Computed values

[DFT-LDA] InZnGaO₄ in #160: computed widest DOS gap near the Fermi level EF = 1.311 eV, computed ε(lowest unoccupied) − ε(highest occupied) = 1.311 eV [expt.: InZnGaO4 (phase not stated): band gap 3.4 eV]
[MACE-MPA-0 (machine-learned potential)] HfTiO4 in C2/m, (100) surface, 15.2 Å film: E_surf = 0.88 J/m²
[DFT (PBEsol)] (100)-oriented CdPtHf₄ surface in #12, thickness t = 5.6 Å: workfunction = 3.94 eV
[rev-vdW-DF2] zinc chloride (ZnCl₂) in #166, atomically thin sheet, 3 monolayers: cleavage energy = 0.22 J/m²
[HSE06@PBE] anatase hafnium oxide, neutral V_O, 30-atom supercell: computed widest DOS gap near the Fermi level EF = 3.816 eV, computed ε(lowest unoccupied) − ε(highest occupied) = 2.361 eV [expt.: undoped HfO2 (amorphous): band gap 5.7 eV (electron energy loss spectroscopy)]
[DFT (PBE)] strontium nitride fluoride (Sr₂NF) in #166, (11-20) face, thickness t = 5.7 Å: avg. NN distance rNN = 2.477 Å, extent of the slab's atomic coordinates along the surface normal = 3.653 Å, shortest interatomic distance = 2.396 Å
[PET-MAD-S 1.6 (machine-learned potential)] indium arsenide (InAs), (110) face, thickness t = 6.6 Å: E_surf = 0.62 J/m² [expt.: surface energy 0.43 J/m² (single crystal, (110) face, indentation)]
[PBEsol+D3(BJ)] Ga2AlN3 in P3m1: computed widest DOS gap near the Fermi level EF = 2.431 eV, computed ε(lowest unoccupied) − ε(highest occupied) = 2.431 eV [expt.: Ga2AlN3 (alloy, P63mc): band gap 4.09 eV (film, photoluminescence peak)]